Q: What does DFT-PBEsol give for rhombohedral Au5NiSn6 (R-3, no. 148)?
A: The density of electronic states g(E) within roughly 0.4 eV on either side of the Fermi level is 0.383 states/eV per atom and the highest Γ-point phonon frequency of the simulation cell is 191.7 cm-1.

In the lab, unstrained C (diamond, Fd-3m) shows a refractive index of 2.42 (average index).
Task: estimate the HSE06+BSE result for cubic C (Fd-3m, no. 227) (uniaxial [111] strain of +2.4%, laterally clamped).
Answer: refractive index at 589 nm including excitonic effects 2.529

Q: What does DFT-PBEsol give for rhombohedral Ga3Mg2Ru (R-3m, no. 166)?
A: The lowest ω_opt(Γ) (< 0 if imaginary) is 52.24 cm-1, the phonon-induced electrical resistivity parallel to the basal plane at 300 K is 27.88 uOhm cm, the phonon-limited resistivity along the c axis at 300 K is 30.47 uOhm cm, the dimensionless electron–phonon coupling λ_el-ph is 0.411 and the electronic MFP λ_e (T = 300 K) is 6.164 nm.

Q: What does DFT (r2SCAN) give for K2MgCdP2 (P-4m2) (remark: without LO-TO splitting)?
A: The highest Γ-point phonon frequency is 303 cm-1.

Task: estimate the GW (G₀W₀@r2SCAN) result for trigonal ordered Mg0.25Zn0.75Se0.5Te0.5 (P3m1, no. 156) (-2.4% equibiaxial strain in (0001)).
Answer: theoretical minimum direct band gap 1.977 eV

Q: What does hybrid DFT (HSE06) give for rhombohedral ordered Ga0.4Al0.6P0.2Sb0.8 (R3m, no. 160) (+4.5% shear, axes [0001] and [11-20])?
A: The theoretical energy gap is 0.6 eV.

Q: What does hybrid DFT (HSE06) give for monoclinic ordered Al0.25In0.75P0.75Sb0.25 (Pm, no. 6) ([100] axis strained uniaxially by -2.4%)?
A: The V/N is 26 A^3/atom.

Task: estimate the hybrid DFT (HSE06) result for tetragonal AuBa2Ca (P4/mmm, no. 123).
Answer: V/N 43 A^3/atom

Task: estimate the PET-OMat-S (machine-learned potential) result for tetragonal NiTi4Zn (P4/mmm, no. 123) (remark: without LO-TO splitting).
Answer: highest Γ-point phonon frequency 280 cm-1

Q: What does hybrid DFT (HSE06) give for rhombohedral CaGaIrSi (R3m, no. 160) (in the CaIrGaAl lattice)?
A: The theoretical energy gap is 0.0 eV.

Q: What does DFT (r2SCAN) give for zinc-blende CGe (F-43m, no. 216)?
A: The mean phonon thermal conductivity κ_ph at a temperature of 300 K is 277.4 W/m-K and the Tr(κ_L)/3 at 300 K with zero isotopic mass variance is 1118 W/m-K.

Task: estimate the MACE-MPA-0 (machine-learned potential) result for Sr2SbBr (P4/mmm).
Answer: arithmetic mean of the Voigt and Reuss shear moduli 16.71 GPa, Young's modulus E in the Hill approximation 42.87 GPa, C11 45.48 GPa, C12 31.08 GPa, C13 13.24 GPa and C33 93.96 GPa

Task: estimate the SCAN result for monoclinic PdSe4Te (P2/m, no. 10) (remark: doubtful: it includes the strain energy of another functional's geometry).
Answer: enthalpy of formation -0.1 eV atom⁻¹

Task: estimate the PET-OMat-S (machine-learned potential) result for WC-type NNb (P-6m2, no. 187) ([11-20] axis strained uniaxially by -2%).
Answer: E_strain 7.198 meV/atom and uniaxial tensile stress (negative in compression) -10.57 GPa

Task: estimate the MS-PBEl result for Pd3Ag (Pmm2).
Answer: V/N 15 A^3/atom

Q: What does DFT-PBEsol give for tetragonal Ba3Mg2Zn (P4/mmm, no. 123)?
A: The enthalpy of formation is -0.1 eV atom⁻¹.

Q: What does TM give for tetragonal BCo2SiY (I4mm, no. 107)?
A: The theoretical energy gap is 0.0 eV.

Q: What does PET-MAD-S 1.6 (machine-learned potential) give for orthorhombic Au2BaPbTe4 (I222, no. 23)?
A: The bulk elastic modulus is 26 GPa.

Task: estimate the SevenNet-l3i5 (machine-learned potential) result for rhombohedral Pb5Sn3 (R3m, no. 160).
Answer: lowest ω_opt(Γ) (< 0 if imaginary) 12.42 cm-1

Q: What does RPA@r2SCAN give for rhombohedral N2TiY (R-3m, no. 166)?
A: The enthalpy of formation is -1.7 eV atom⁻¹.

Task: estimate the DFT (r2SCAN) result for Sc6WO12 (R-3) (remark: without LO-TO splitting).
Answer: highest Γ-point phonon frequency 840 cm-1

Measurements on unstrained GaO4Ta (P2/c) find a band gap of 4.61 eV (powder, diffuse reflectance).
Q: What does rev-vdW-DF2 give for wolframite-type GaO4Ta (ε_biax = +2.4% in the (001) plane, all other strains zero)?
A: The theoretical energy gap is 3.4 eV.

Q: What does PBEsol+D3 give for monoclinic Br4Na2Sr (C2/m, no. 12)?
A: The electron effective mass m* is 0.33 m0.

Task: estimate the WC result for trigonal ordered Hg0.5Cd0.5S0.75Se0.25 (P3m1, no. 156).
Answer: V/N 26 A^3/atom

Task: estimate the DFT (LDA) result for rhombohedral Au2SnSr (R-3m, no. 166).
Answer: density of electronic states g(E) within roughly 0.2 eV on either side of the Fermi level 0.402 states/eV per atom and average Fermi velocity 8.149 10⁵ m/s

Q: What does DFT (r2SCAN) give for hexagonal NbTe (P-6m2, no. 187)?
A: The lowest ω_opt(Γ) (< 0 if imaginary) is 226.8 cm-1.

Task: estimate the B3LYP result for Pb4Se2STe (Cmmm).
Answer: theoretical minimum direct band gap 1.407 eV

Task: estimate the DFT-PBEsol result for tetragonal Au4CuNi (P4/mmm, no. 123).
Answer: bulk elastic modulus 179 GPa

Task: estimate the DFT-PBEsol result for orthorhombic Al2Mo (Cmmm, no. 65).
Answer: density of electronic states g(E) within roughly 0.2 eV on either side of the Fermi level 0.714 states/eV per atom, arithmetic mean of the Voigt and Reuss shear moduli 79.79 GPa, Young's modulus E in the Hill approximation 203.6 GPa, VRH Poisson's ratio 0.276, speed of sound (longitudinal, polycrystalline) 6.805 km/s and shear sound speed (polycrystalline) 3.787 km/s

Q: What does DFT (LDA) give for In4Sb3P (Cm)?
A: The enthalpy of formation is -0.1 eV atom⁻¹.

Q: What does DFT (r2SCAN) give for tetragonal Ag2In4Y (P4/mmm, no. 123)?
A: The density of electronic states g(E) within roughly 0.2 eV on either side of the Fermi level is 0.399 states/eV per atom.

Q: What does PET-OMAD-S (machine-learned potential) give for L12 InPt3 ([111] axis strained uniaxially by +2.25%)?
A: The E_strain is 5.066 meV/atom and the uniaxial tensile stress (negative in compression) is 4.509 GPa.